the (100) monoclinic Ni4Fe surface (C2/m, No. 12) (10.8 Å slab) was studied in optB88-vdW, where its magnetic moment equals 1.06 Bohr magnetons per atom.
Within DFT-PBE, orthorhombic Ni3CuSr2As4 (C222, No. 21) is found to have a mean separation ⟨d⟩ between copper and its 4 closest neighbors of 2.447 angstrom.
Within HSE03, the (11-20) rhombohedral ordered AlP0.6As0.4 surface (R3m, No. 160) (4.0 Å slab) is found to have a VBM depth below vacuum of 6.25 eV.
Within AM05, the Si_P defect in trigonal Ga3NPAs (P3m1, No. 156) (1-in-4 replacement) is found to have a D(E) averaged from about 0.4 eV below to about 0.4 eV above E_F of 0.146 states/eV per atom.
Within WC, Al4SbPAs2 (Pm) is found to have a m_e* of 0.15 m_e.
A nanosheet of monoclinic BiSbTe3 (C2/m, No. 12) (2 ML) was studied in CHGNet 0.3.0+D3(BJ) (machine-learned potential), where its cleavage energy equals 0.37 J/m^2.
A nanosheet of rhombohedral carbon (R-3m, No. 166) (2 ML) was studied in LAK, where its electron work function equals 4.25 eV. Experiment gives C (graphene, P63/mmc) a work function of 4.39 eV (monolayer, threshold X-PEEM).
Within DFT-PBEsol, a nanosheet of Hf4S3Te4Se is found to have an electron work function of 4.97 eV.
Within DFT-PBEsol, the Zr_Na defect in tetragonal Ga4Na (I4/mmm, No. 139) (1-in-5 replacement) is found to have a substitution energy E_sub of 0.45 eV.
Within DFT-r2SCAN, the (010) orthorhombic Al2Ti surface (Cmmm, No. 65) (18.2 Å slab) is found to have a theoretical electronic band gap of 0.00 eV.
the (001) tetragonal Ti3CN2 surface (I4/mmm, No. 139) (12.7 Å slab) was studied in DFT (LDA), where its electron work function equals 3.33 eV.
Within DFT-PBEsol, the Mn_Rh defect in 3R-RhCuO2 (1-in-7 replacement) (remark: doubtful) is found to have a M_tot per cell of 4 μB.
Within DFT-PBEsol, the Va_Zn⁰ defect (site 2 of 4) in trigonal Zn4CdMgO6 (P3m1, No. 156) (36 atoms per supercell, pure elements as reference) (remark: doubtful: it includes the strain energy of another functional's geometry) is found to have an energy of formation of 5.32 eV.
Within PET-OMAD-S (machine-learned potential), the (0001) hexagonal Al2Sn surface (P6_222, No. 180) (13.0 Å slab) is found to have a specific surface energy of 0.54 J/m^2.
the (110) chalcopyrite magnesium germanium arsenide surface (10.6 Å slab) was studied in PBE+D3, where its VBM depth below vacuum equals 5.18 eV.
monoclinic Ga2Al2ZnCdO8 (C2/m, No. 12) was studied in DFT-PBE, where its m_e* equals 0.26 m_e.
The Ga_Hf defect in rhombohedral HfMg2SiO6 (R3, No. 146) (1-in-4 replacement) was studied in vdW-DF-cx, where its M_tot per cell equals 0.994 μB and its largest local spin magnetic moment μ_spin equals 0.092 μB.
The W_Nb defect in rhombohedral NbTaLi2O6 (R3, No. 146) (1-in-4 replacement) was studied in DFT-HSE06, where its theoretical largest spacing between adjacent energy levels near the Fermi level equals 4.084 eV and its theoretical E_LUMO − E_HOMO equals 0.000 eV.
YNbO4 (P21) was studied in HSE06+D3(BJ)-ATM, where its theoretical electronic band gap equals 4.09 eV. As measured, YNbO4 (C2/c) has an optical gap of 4.4 eV (luminescence excitation spectrum).
A neutral Li interstitial in Si2GeSn (P-4m2) (32-atom cell, from the pure elements) was studied in DFT-PBE (remark: doubtful: it includes the strain energy of another functional's geometry), where its energy of formation equals 0.42 eV.
PbGeTi2O6 (I4mm) was studied in DFT-PBE, where its static ε_r equals 47.9.
Sn2GeSi2CN8 (Pm) was studied in DFT-PBE, where its heat of formation equals 0.02 eV per atom.
A (10-10) thin film of hafnium monosilicide (with a thickness of about 13 Å) was studied in RPBE, where its theoretical electronic band gap equals 0.00 eV.
The Ni_Al⁰ defect (14-fold site) in rhombohedral Al4NiCoRu2 (R-3m, No. 166) (32 atoms per supercell, pure elements as reference) was studied in PET-OMat-S (machine-learned potential), where its energy of formation equals 1.98 eV.